HfSe2, sheet, on the lattice of HfS2 by HSE03 → computed direct band gap 1.960 eV
ordered ZnS₀.₅Se₀.₅ (space group P3m1), +0.5% uniaxial strain along [0001] by HSE06@PBE → computed direct band gap 2.463 eV
MgGaScO4 (space group Imma) by PBEsol → computed direct band gap 3.340 eV
Sb2As2Se3Te3 (space group Pm), +2.4% uniaxial strain along [100] by HSE06@PBE → computed direct band gap 0.656 eV
lanthanum aluminum oxide LaAlO₃ (space group Imma), +3.6% biaxial strain in the (001) plane by HSE06@PBE → computed direct band gap 5.528 eV; vs expt.: unstrained LaAlO3 (R-3c): band gap 5.6 eV (single crystal, optical measurement)
ordered SnZr₀.₅Ti₀.₅O₃ (space group Fm3̄m) by GW (G₀W₀@PBEsol) → computed direct band gap 2.139 eV
zinc-blende SiGe (space group F-43m), +1.6% biaxial strain in the (001) plane by GFN1-xTB (tight binding) → computed direct band gap 1.786 eV
tin sulfide SnS (space group Pnma) by GLLB-SC → computed direct band gap 1.361 eV; vs expt.: smallest direct gap 1.3 eV (orthorhombic, approximate)